First-principles data

CuZn2GaTe4 (I-42m) / r2SCAN / high-frequency dielectric constant ε_∞ (r2SCAN): 9.43
La2Al4O9 (Pbam) / r2SCAN / high-frequency dielectric constant ε_∞ (r2SCAN): 3.54
Sr2ZnS3 (Pnma) / r2SCAN / high-frequency dielectric constant ε_∞ (r2SCAN): 4.89
Ag2CdSiS4 (I-42m) / r2SCAN / high-frequency dielectric constant ε_∞ (r2SCAN): 5.90
PbZrO4 (P2/c) / r2SCAN / high-frequency dielectric constant ε_∞ (r2SCAN): 5.41
Hg2ZnS3 (Cmc21) / r2SCAN / high-frequency dielectric constant ε_∞ (r2SCAN): 7.66
ordered SrSe0.25S0.75 (C2/m) / r2SCAN / high-frequency dielectric constant ε_∞ (r2SCAN): 4.38
thorium nitride chloride (P4/nmm) / r2SCAN / high-frequency dielectric constant ε_∞ (r2SCAN): 5.45
Mg2TeSe (R3m) / r2SCAN / high-frequency dielectric constant ε_∞ (r2SCAN): 4.66
Tl3NbS4 (I-43m) / r2SCAN / high-frequency dielectric constant ε_∞ (r2SCAN): 6.41
Hg3GeO4 (P1) / r2SCAN / high-frequency dielectric constant ε_∞ (r2SCAN): 5.25
MgZn4Te5 (I-4) / r2SCAN / high-frequency dielectric constant ε_∞ (r2SCAN): 7.14
2H-SnS2 (P-3m1) / r2SCAN / high-frequency dielectric constant ε_∞ (r2SCAN): 7.11 [experiment: electronic permittivity = 7.6 (in the basal plane, infrared reflectivity)]
MgZn3O4 (Pmn21) / r2SCAN / high-frequency dielectric constant ε_∞ (r2SCAN): 3.77
CdZn2Se3 (Cc) / r2SCAN / high-frequency dielectric constant ε_∞ (r2SCAN): 6.49
W3MoSe8 (P-6m2) / r2SCAN / high-frequency dielectric constant ε_∞ (r2SCAN): 12.00
Ca2ZnO3 (Cmc21) / r2SCAN / high-frequency dielectric constant ε_∞ (r2SCAN): 3.41
LiNb3O8 (P21/c) / r2SCAN / high-frequency dielectric constant ε_∞ (r2SCAN): 5.16
CsCuAu2S2 (C2/m) / r2SCAN / high-frequency dielectric constant ε_∞ (r2SCAN): 5.44
Ga2GeTe (I-42d) / r2SCAN / high-frequency dielectric constant ε_∞ (r2SCAN): 13.61
Sr4Cu2O7 (P21/c) / r2SCAN / high-frequency dielectric constant ε_∞ (r2SCAN): 6.72
InTa3O9 (P21/m) / r2SCAN / high-frequency dielectric constant ε_∞ (r2SCAN): 5.10
Ba3SbBO3 (P63/mmc) / r2SCAN / high-frequency dielectric constant ε_∞ (r2SCAN): 5.00
CuGa2AsTe2 (Cmc21) / r2SCAN / high-frequency dielectric constant ε_∞ (r2SCAN): 13.20
BaH(OH) (P4/nmm) / r2SCAN / high-frequency dielectric constant ε_∞ (r2SCAN): 3.51
Cd3Se2S (Cc) / r2SCAN / high-frequency dielectric constant ε_∞ (r2SCAN): 6.17
ScGa3N4 (Cm) / r2SCAN / high-frequency dielectric constant ε_∞ (r2SCAN): 5.77
Y3CuGeSe7 (P63) / r2SCAN / high-frequency dielectric constant ε_∞ (r2SCAN): 8.40
Ag2CdSiTe4 (I-4) / r2SCAN / high-frequency dielectric constant ε_∞ (r2SCAN): 9.08
AlSiCN (Pmn21) / r2SCAN / high-frequency dielectric constant ε_∞ (r2SCAN): 5.37
Al4B6O15 (R3) / r2SCAN / high-frequency dielectric constant ε_∞ (r2SCAN): 2.58
NaCl-type potassium bromide / r2SCAN / high-frequency dielectric constant ε_∞ (r2SCAN): 2.48 [experiment: electronic permittivity = 2.34]